DFT results

r2SCAN gives HoMg3Cu2Ag2 (space group Pn-3m) (no spin) an average volume per atom of 18.3 Å^3/atom. r²SCAN+rVV10 predicts that cubic Rb2CuRhCl6 (space group Fm-3m) has an average volume per atom of 22.7 Å^3/atom. r2SCAN predicts that LaFeSb3 (space group Pbcm) has an average volume per atom of 25.6 Å^3/atom. As measured, EuOCl (P4/nmm) has a volume of 17.54 Å³/atom (diffraction). r2SCAN gives PbFCl-type europium(III) oxychloride (space group P4/nmm) an average volume per atom of 17.8 Å^3/atom. When Na2B2S5 (Pnma) is measured, the volume is 21.45 Å³/atom (diffraction). PBE gives Na2B2S5 (space group Cmcm) an average volume per atom of 26.3 Å^3/atom. rev-vdW-DF2 gives IrSeI (space group F-43m) an average volume per atom of 27.1 Å^3/atom. r2SCAN predicts that tetragonal CsCu2F6 (space group I41/amd) has an average volume per atom of 14.8 Å^3/atom. vdW-DF3-opt2 predicts that ScHI (space group R-3m) has an average volume per atom of 19.7 Å^3/atom. r²SCAN+U predicts that CoTiF8 (space group Imm2) has an average volume per atom of 11.9 Å^3/atom. r2SCAN gives tetragonal Pt2CuGa (space group I4/mmm) an average volume per atom of 13.9 Å^3/atom. r²SCAN+rVV10 gives orthorhombic boron oxyfluoride (BOF) (space group P212121) an average volume per atom of 11.4 Å^3/atom. r²SCANh predicts that tetragonal Sr2CuReO6 (space group I4/m) has an average volume per atom of 12.5 Å^3/atom. r2SCAN gives tetragonal CsNaCr2As2 (space group P4/nmm) an average volume per atom of 30.3 Å^3/atom. PBE gives monoclinic Na2TiS3 (space group C2/m) an average volume per atom of 19.9 Å^3/atom. r²SCAN+rVV10 gives monoclinic Ba(N3)Cl (space group P21/m) an average volume per atom of 19.0 Å^3/atom. r2SCAN gives tetragonal VMo2O6 (space group P42/mnm) an average volume per atom of 10.6 Å^3/atom. Experiment gives CsBiF6 (R-3) a volume of 18.78 Å³/atom (diffraction). PBE0 gives trigonal cesium hexafluorobismuthate (CsBiF6) (space group P3m1) an average volume per atom of 24.7 Å^3/atom. PBEsol predicts that triclinic LuBi(BO3)2 (space group P-1) has an average volume per atom of 11.7 Å^3/atom. Measurements on Rb2GeF6 (P63mc) find a volume of 16.35 Å³/atom (diffraction). PBE predicts that hexagonal rubidium hexafluorogermanate (space group P63mc) has an average volume per atom of 17.8 Å^3/atom. r²SCAN+rVV10 predicts that tetragonal ZrFeRu4Ge2 (space group I41/amd) has an average volume per atom of 14.1 Å^3/atom. r2SCAN predicts that FeBe4Ga (space group F-43m) has an average volume per atom of 9.1 Å^3/atom. r2SCAN predicts that tetragonal LaIr2P (space group P4/nmm) has an average volume per atom of 19.7 Å^3/atom. PBE0 gives tetragonal B2SO6 (space group I-42d) an average volume per atom of 10.0 Å^3/atom. r2SCAN predicts that tetragonal K3RhO4 (space group I-42m) has an average volume per atom of 19.4 Å^3/atom. As measured, MoTe2 (P63/mmc) has a volume of 24.96 Å³/atom (diffraction). r²SCAN+D4 gives trigonal molybdenum ditelluride (MoTe2) (space group P3m1) an average volume per atom of 26.5 Å^3/atom. r2SCAN gives rhombohedral KNi2(PO4)2 (space group R-3) an average volume per atom of 12.6 Å^3/atom. r²SCANh gives rhombohedral LiAuCl2 (space group R-3m) an average volume per atom of 21.5 Å^3/atom. PBE0 gives monoclinic BaBeSiO4 (space group Cm) an average volume per atom of 13.6 Å^3/atom. r2SCAN gives PdBF5 (space group Imm2) an average volume per atom of 13.4 Å^3/atom. r2SCAN predicts that LaFe4B4 (space group P42/n) has an average volume per atom of 11.0 Å^3/atom. r2SCAN predicts that Mg2TiF6 (space group P42/mnm) has an average volume per atom of 11.6 Å^3/atom. r²SCAN+rVV10 gives monoclinic rhenium tetrachloride (ReCl4) (space group P2/m) an average volume per atom of 23.2 Å^3/atom.